Formula, Space group, Case, Method, Remark, Result, measured
rhombohedral BaNa2P2Rb2, "R-3m, #166", -, "r2SCAN+rVV10 with independent particles and HSE06's gap, at long wavelengths", -, long-wave birefringence by independent particles 0.361; long-wave refractive index by independent particles 2.80, -
orthorhombic CsLaO6Zr2, "Pmc2_1, #26", -, PBEsol, -, net moment 0.00 μB/atom, -
rhombohedral La4O12Ti3, "R-3, #148", -, a fit to the RPA's screening (on r2SCAN's bands), -, inverse range of the screening 1.46 Å⁻¹, -
tetragonal HfMoTe, "P4/nmm, #129", -, r2SCAN, -, resistivity at 300 K of a square wire 8 nm wide in r2SCAN 82.1 μΩ cm, -
LiLa2Mg3, P63/mmc, -, PBEsol with the coupling to phonons, -, Sommerfeld coefficient γ 32.43 mJ/(mol K²), -
Na2HfF6, P-31m, "gap: HSE06, wavelength: 589, thickness: 500", r2SCAN, -, computed Kane energy of the transition across the least direct gap 1.96 eV, -
Zr2Si2SbTe, P4mm, -, PBEsol, -, resistivity at 300 K of a square wire 8 nm wide 42.0 μΩ cm, -
hexagonal Hg3Sr, "P6_3/mmc, #194", -, "r2SCAN, for the best-conducting or the mean polarisation", -, energy of the lowest plasmon for the best-conducting or the mean polarisation 6.64 eV, -
tetragonal Ag3Ba2Ge5, "P-4m2, #115", -, PBE, -, net moment 0.00 μB/atom, -
rhombohedral AuCl2I, "R3m, #160", -, r2SCAN+D4, -, computed band gap 1.44 eV, -
monoclinic BS3Tl3, "P2_1/m, #11", -, r2SCAN+rVV10, -, volume 24.7 Å³/atom, volume 24.98 Å³/atom (diffraction)
La3Ga, Pm-3m, -, r2SCAN, -, volume 30.1 Å³/atom, -
monoclinic B3Na2O10Sm3, "Cm, #8", -, HSE06, 4f levels left out, computed band gap 4.99 eV, -
rhombohedral H4Na2Sc, "R-3m, #166", -, r2SCAN+rVV10, -, density 1.55 g/cm³; energy above competing phases 145 meV/atom; cohesive energy 2.62 eV/atom; states at Fermi level 0.26 per eV per atom, -
cubic Li2PdSi, "F-43m, #216", -, "phonons alone in r2SCAN, at 300 K", -, mean free path of electrons at 300 K in r2SCAN 9.1 nm, -
monoclinic Ga2N4TiZn, "Pc, #7", -, r2SCAN, -, volume 11.7 Å³/atom, -
tetragonal Ga3Mg, "I4/mmm, #139", -, r2SCAN, -, share of sunlight that a flat surface absorbs 12 %; plasmonic quality −ε1/ε2 at 250 nm 4.50; reflectance at 250 nm 87 %; transmittance of daylight through a film 10 nm thick 10 %; contrast of the reflectance between polarisations at 250 nm 0 points, -
monoclinic ClLa2Te3, "P2_1/c, #14", -, r2SCAN, -, density 6.27 g/cm³; energy above competing phases 3 meV/atom; cohesive energy 4.63 eV/atom; states at Fermi level 0.03 per eV per atom, -
monoclinic AgCsMgTe2, "P2_1/c, #14", -, r2SCAN+rVV10, -, energy of formation -0.89 eV/atom, -
trigonal As2Be2Na, "P-3m1, #164", -, isotropic Eliashberg theory in PBEsol, -, superconducting temperature by isotropic Eliashberg theory 1.4 K, -
SrZnO2, Cmcm, -, "r2SCAN with independent particles and HSE06's gap, where absorption reaches 1 per μm", "by direct transitions alone, 1.13 eV above the indirect gap", photon energy at which absorption reaches 1 per μm 3.79 eV, -
orthorhombic AcCuSe3Sn, "Cmcm, #63", -, r2SCAN+rVV10, -, net moment 0.00 μB/atom, -
baddeleyite-type niobium oxynitride, "P2_1/c, #14", -, DD-r2SCANH with spin-orbit coupling, -, computed band gap 2.72 eV, "NbON (P21/c): optical gap 2.1 eV (at an unstated temperature, on a film)"
Zr2SnB2, P-6m2, -, "a learned potential, quasi-harmonic to first order, on a structure that the potential relaxed and DFT didn't", -, thermal expansion along c at 300 K by a learned potential 6.1 10⁻⁶/K, -
YRuB2, Pnma, -, r2SCAN, -, Fermi velocity 1.77 10⁵ m/s, -
orthorhombic AlF6In3, "Pnnm, #58", -, r2SCAN with independent particles and HSE06's gap, -, electronic permittivity by independent particles 5.69; spread of the onset of absorption between polarisations 0.74 eV; limiting solar efficiency of a film 500 nm thick 21.2 %, -
tetragonal BaO8Tl4V2, "I4_1/a, #88", -, "an optimally tuned hybrid (PBE-based, with a spin-orbit correction)", -, "computed excess of the least direct gap over the band gap, by the optimally tuned hybrid 0.02 eV", -
rhombohedral I6PbTh, "R3, #146", -, rev-vdW-DF2, -, net moment 0.00 μB/atom, -
trigonal Dy2S6Sc3, "P-31c, #163", -, r2SCAN, -, bulk modulus 84 GPa, -
Nb2Mo2O11, C2, -, r2SCAN+rVV10, -, volume 14.0 Å³/atom, -
tetragonal thorium tetraboride, "P4/mbm, #127", -, r2SCAN, -, density 8.42 g/cm³; energy above competing phases -137 meV/atom; cohesive energy 6.79 eV/atom; states at Fermi level 0.21 per eV per atom, "density 8.45 g/cm³ (tetragonal), cohesive energy 6.38 eV per atom (tetragonal, atomization energy from thermochemical data at 298 K)"
cubic CdNiO2, "Fd-3m, #227", -, r2SCAN+U, -, largest atomic moment 1.70 μB; magnetisation 0.00 T; lead of parallel spins over the best other order -6 meV per magnetic atom, -